Calculated properties

At the PBE+U level, TiMg2SiO6 [R3, rhombohedral] (remark: doubtful) shows a reciprocal of the direction-averaged inverse hole effective mass of 1.706 m₀. According to PET-OMat-S+D3(BJ) (machine-learned potential), ScLaB2S6 [R-3, rhombohedral] has a bulk elastic modulus of 67 GPa. At the LDA level, SnPbSe2 [R-3m, rhombohedral] (remark: doubtful: the k-points may have missed a band edge, or a crossing of bands) shows a theoretical band gap of 0.33 eV. At the PBEsol level, lanthanum gallate [Imma, orthorhombic] shows a cell volume per atom of 11.7 Å³/atom. Experiment gives LaGaO3 (Pnma) a volume of 11.78 Å³/atom (diffraction). At the PBEsol level, rutile iridium dioxide (at 4 GPa) shows a lattice parameter along the a axis of 4.460 angstrom, a lattice constant c of 3.158 angstrom, a ρ of 11.86 g cm⁻³, a ⟨dNN⟩ of 1.949 angstrom, a min. Ir–1NN distance of 1.949 angstrom and a longest Ir–neighbour distance in the first coordination sphere of 1.986 angstrom. In the lab, IrO2 (P42/mnm) at ambient pressure shows a = 4.497, c = 3.142 Å (powder X-ray diffraction). In the lab, IrO2 (tetragonal, P42/mnm) at ambient pressure shows a density of 11.72 g/cm³. According to PET-OMAD-S (machine-learned potential), Cd4CCl4 [I4/mmm, tetragonal] has a lowest zone-center optical phonon frequency (negative if imaginary) of 44.43 cm-1. According to SevenNet-0 (machine-learned potential), Ni3Fe5 [Cmmm, orthorhombic] has a lowest zone-center optical phonon frequency (negative if imaginary) of 62.54 cm-1. At the PBE level, a 2D slab of ordered Cd0.5Mg0.5Cl2 shows a conduction band minimum below the vacuum level of 3.79 eV. According to PET-OMat-S (machine-learned potential), NiCo2Mo3 [Cmmm, orthorhombic] has a bulk elastic modulus of 241 GPa. At the GFN1-xTB (tight binding) level, Mo2W2S7Se [P3m1, trigonal] shows a lowest zone-center optical phonon frequency (negative if imaginary) of 14.52 cm-1. At the PBE level, IrCr2B2 [Pnnm, orthorhombic] shows a net spin moment of 0.00 μB per atom. According to PET-OMAD-S (machine-learned potential), Rb2CdHfSe4 [P-6m2] (-0.75% biaxial strain in the (0001) plane) has a cell volume per atom of 33.3 Å³/atom.